DFT results

CsCaH<sub>3</sub> (cesium calcium hydride) [No. 221], -1% biaxial strain in the (111) plane by HSE06@PBE => calculated smallest direct gap 4.179 eV
TiSi2O6 [C222], at 4 GPa by GGA-PBEsol => longest distance from Si to its first shell of neighbours 1.617 Å, change in volume -3.500 %
BaSrZrTiO6 [Pmm2] by GGA-PBE => volume 14.0 Å³ per atom
In2 N5 Sc2 Y1 [No. 166], -0.8% biaxial strain in the (0001) plane by GGA-PBE => hole mass (harmonic mean over directions) 0.420 m_e
Al3 O6 Y1 [No. 148] by MACE-MPA-0+D3(BJ) (machine-learned potential) => bulk modulus 172 GPa
Cl1 Li1 O6 Pt1 [No. 149] by GGA-PBE => elastic constant C13 12.45 GPa, elastic constant C33 70.68 GPa, elastic constant C44 6.83 GPa, Poisson's ratio (Hill average) 0.320
In4AlAsSb4 [P4mm] by PET-OMAD-S (machine-learned potential) => energy of formation 0.09 eV per atom
MnI2 [C2/m], +1.2% uniaxial strain along [010] by mBJ => calculated band gap 2.13 eV [measured: MnI2 (P-3m1): band gap 4.4 eV (film, 1 layer, scanning tunnelling microscopy and spectroscopy)]
MoNbTi2O8 [C2/m], -3% biaxial strain in the (010) plane by r²SCAN => net moment 0.25 μB per atom
Cu2 Hf1 O6 W1 [No. 148] by GGA-PBEsol (remark: doubtful) => hole mass (harmonic mean over directions) 2.125 m_e
Ge1 N4 Si2 [No. 74], -0.8% biaxial strain in the (001) plane by SevenNet-0 (machine-learned potential) => energy relative to the unstrained cell 1.548 meV/atom, mean in-plane stress, positive in tension -3.466 GPa
B4 Fe2 Mn1 Pt1 [No. 6] by GGA-PBEsol => energy of formation -0.32 eV per atom